formula; space group; system; method; remark; calculated electronic band gap [eV]; experiment
LiIBr₂; P6₃/mmc; -; DD-RSH-CAM; -; 2.51; -
anti-K2NiF4-type Ca₄Bi₂O; -; +3% shear, axes [100] and [001]; DSH; -; 1.63; -
Sn4GeS5; I4; -; HSE06; -; 0.66; -
Mg₂Zn₃O₅; R3m; -; HSE06; -; 3.07; Zn0.6Mg0.4O (alloy, wurtzite, P63mc): optical gap 4.35 eV (film, 298 K, direct-gap plot, excitonic edge, barrier layer, optical transmittance)
BaSr₂CaS₄; P2/m; -; PBEsol; -; 2.12; -
BaNi₂Cu₃; P6/mmm; -; HSE06; -; 0.00; -
Hf2ZrS4Se2; P3m1; -; HSE12; -; 1.53; -
SiGe7; Pmm2; -; HSE06; -; 0.80; -
zinc selenide (ZnSe); P3m1; (0001) plane strained biaxially by +2%; LDA; -; 0.88; unstrained ZnSe (zincblende, F-43m): band gap 2.67 eV
TaPt₂; Cmcm; -; OFR2; -; 0.00; -
MgHgSe₂; P2₁/m; -; GW (G₀W₀@r²SCAN); -; 1.54; -
Ti3Au; P4/mmm; +1% biaxial strain in the (001) plane; HSE12s; -; 0.00; unstrained Ti3Au (A15, Pm-3n): band gap 0 eV (a metal, no gap)
Hf₆NiGe₂; P-62m; +0.5% uniaxial strain parallel to [0001]; HSE06; -; 0.00; -
1T-HfS2; P-3m1; -; CAM-B3LYP; -; 4.53; band gap 1.96 eV (indirect)
YNi; Pm-3m; -; HSE06; -; 0.00; -
KZrF₅; Immm; (001) plane strained biaxially by -1%; HSE06; -; 8.32; -
GaAlPSb; P-4m2; -; PBEsol; -; 0.31; -
BePd₂; I4/mmm; -; HSE06; -; 0.00; -
In6N2P2SbAs; P1; -; HSE06; -; 0.00; -
Li2O; Fm-3m; +0.8% biaxial strain in the (110) plane; r²SCANh; -; 6.54; unstrained Li2O (Fm-3m): band gap 8.0 eV
scandium nitride (ScN); P-6m2; -; MS-B86bl; -; 0.17; ScN (Fm-3m): band gap 0.9 eV
GaAl2PAs2; I-4m2; +1% uniaxial strain along [001]; PBEsol; -; 1.24; -
CsBiS2; R3m; -; HSE06; -; 1.88; CsBiS2 (γ): band gap 1.1 eV
CsKAuP; P2₁/m; 4 GPa; r2SCAN; -; 0.93; -
Sc₄In₃N₇; R-3m; -; r2SCAN; -; 0.91; -
Lu2BiPO8; C2; -; HSE06; -; 3.20; -
CsCoS₂; Immm; -2.4% uniaxial strain parallel to [001]; HSE06; doubtful; 1.01; -
VRh; Pm-3m; -; HSE06; -; 0.00; -
SnSb₂Te₄; R-3m; (0001) plane strained biaxially by +2.4%; rVV10; doubtful: the gap is so narrow that the bands may be crossed or inverted; 0.04; -
PbGe₂; P-3m1; -; r²SCAN+SOC; -; 0.00; -
MgZnSSe; Pmm2; -; mBEEF; -; 2.92; -
Hf3TiN4Br4; Pm; -; HSE06+D3(BJ); -; 2.24; -